First-principles data

Formula	Symmetry	Case	lab value	Theory	Remark	Computed bandgap [eV]
HSbS2	C2/m	-	-	DFT-LDA	-	1.00
tetragonal ordered TiRhAs0.5P0.5	P-4m2, no. 115	-	-	optB86b-vdW	-	0.83
monoclinic ordered Ge0.25Si0.75	P2/m, no. 10	-	-	HSE06 hybrid DFT	-	0.75
A15 V3Sn	Pm-3n, no. 223	(001) in-plane biaxial strain of +1%, no out-of-plane cell relaxation	unstrained V3Sn (Pm-3n): band gap 0 eV (a metal, no gap)	DFT-LDA	-	0.00
monoclinic lead magnesium tin selenide Pb2MgSnSe4	P2/m, no. 10	-	-	HSE06 hybrid DFT	-	0.18
monoclinic ordered In1.5Al0.5S3	Cm, no. 8	[100]–[010] shear strain: +2.4%	-	HSE06+D3(BJ)	doubtful: the cells may differ in a second way, such as a distortion that only some of them made, so their differences needn't come from the stated change	1.56
monoclinic TiSnS2Se2	Pm, no. 6	P = 6 GPa	-	HISS	-	0.00
tetragonal intermetallic PdNi2Al	P4/mmm, no. 123	ε_[001] = -0.5%, uniaxial	-	WC	-	0.00
rhombohedral scandium gallium zinc oxide ScGaZnO4	R3m, no. 160	biaxial ε∥ = +0.75%, (0001) plane	-	HSE06 hybrid DFT	-	4.23
rhombohedral La2SbSe	R-3m, no. 166	-	-	r2SCAN meta-GGA	-	0.00
KZnAs	P63/mmc	-	-	DFT (PBEsol)	-	0.42
rhombohedral gold bismuth sulfide AuBiS2	R-3m, no. 166	(0001) in-plane biaxial strain of +1.5%, no out-of-plane cell relaxation	-	DSH	-	1.51
rhombohedral scandium calcium bismuth oxide ScCa2BiO6	R3, no. 146	[0001]–[11-20] shear strain: +1.12%	-	M06-SX	-	4.42
RbMgSbI6	P312	at 2 GPa	-	HSE06 hybrid DFT	-	2.94
cubic ordered Zr0.75Ti0.25O2	P-43m, no. 215	biaxial ε∥ = -1.6%, (001) plane	-	HSEsol	-	5.09
trigonal platinum zinc silicide Pt2Zn2Si	P-3m1, no. 164	-	-	DFT (PBEsol)	-	0.00